Computed values

With PET-OMat-S (machine-learned potential), we obtain for Pd2SeS3 in P-3m1 (remark: doubtful: it includes the strain energy of another functional's geometry) an energy of mixing ΔE_mix (reference states: PdSe2 and PdS2, both in space group P-3m1) of 3.281 meV atom⁻¹.
Experiment gives unstrained ZnO (adamantine, P63mc) a band gap of 3.3 eV (300 K). Calculations on wurtzite ZnO in P63mc (+3% shear strain between [0001] and [11-20]) with DD-PBE0 yield a calculated electronic band gap of 2.40 eV.
Calculations on BeZn2S2Te in Imm2 with GGA-PBEsol (remark: without LO-TO splitting) yield a top zone-centre optical mode of 519 cm⁻¹.
Calculations on A15 Nb3Pt in Pm-3n, cubic with LDA yield a Hill-averaged Poisson ratio of 0.336, a polycrystalline longitudinal sound velocity of 5.503 km/s, a polycrystalline transverse sound velocity of 2.737 km/s and a Debye characteristic temperature from elastic data of 356.9 K.
Calculations on HfZrGe in P4/nmm, tetragonal with BEEF-vdW yield an E_form of -0.54 eV atom⁻¹.
Experimentally, BeO (P63mc) at ambient pressure has a thermal conductivity of 240 W/(m K) (99.5% pure ceramic) and a thermal conductivity of 240 W/(m K) (298 K). Experimentally, BeO (bromellite, P63mc) at ambient pressure has a thermal conductivity of 370 W/(m K) (in the basal plane). With PET-OMat-S (machine-learned potential), we obtain for beta-BeO (at p = 2.5 GPa) an orientation-averaged phonon thermal conductivity at 300 K of 201.8 W m-1 K-1, a κ_lat ⊥ c at 300 K of 156.8 W m-1 K-1, a lattice contribution to the c-axis thermal conductivity at 300 K of 291.9 W m-1 K-1 and a mean phonon thermal conductivity κ_ph at 300 K, excluding phonon-isotope scattering of 203.7 W m-1 K-1.
Calculations on Nb3Fe2Pd in P4/mmm with r²SCAN (remark: doubtful: the cells may be in different spin or electronic states, so their differences needn't come from the stated change) yield a volume of 15.2 Å^3/atom.
With GGA-PBEsol, we obtain for VP4 in C2/m a bulk resistivity at room temperature of 12.3 μΩ·cm.
With r²SCAN, we obtain for ScCo2Sn in Fm-3m, cubic (+3% (001) biaxial strain) (remark: without LO-TO splitting) a top zone-centre optical mode of 272 cm⁻¹.
Calculations on AgGeNS in C2/c, monoclinic with SevenNet-l3i5+D3(BJ) (machine-learned potential) yield a volume of 19.6 Å^3/atom.
With revM06, we obtain for LaRhH6 in R-3m a calculated direct gap E_g,dir of 4.967 eV.
When unstrained Ge3N4 (Fd-3m) is measured, the highest zone-centre phonon is 856 cm⁻¹ (powder, Raman spectroscopy). Calculations on beta-Ge3N4 in P6_3/m, hexagonal ([1-100]–[11-20] shear strain: +2.4%) with GGA-PBEsol (remark: without LO-TO splitting) yield a top zone-centre optical mode of 891 cm⁻¹.
Calculations on ordered Sn0.9Si0.1 in R3m, rhombohedral with BLYP yield a D(E) averaged from about 0.2 eV below to about 0.2 eV above E_F of 0.074 states/eV per atom.
Calculations on Li3PTeSe3 in Cm (-0.75% biaxial strain in the (100) plane) with PET-MAD-S 1.6+D3(BJ) (machine-learned potential) yield a volume of 23.4 Å^3/atom.
With LDA, we obtain for Zn3HgSn8 in Pm-3m (remark: without LO-TO splitting) a top zone-centre optical mode of 140 cm⁻¹.
Calculations on NiPtAu2 in P2/m, monoclinic with MACE-MPA-0 (machine-learned potential) yield a volume of 15.8 Å^3/atom.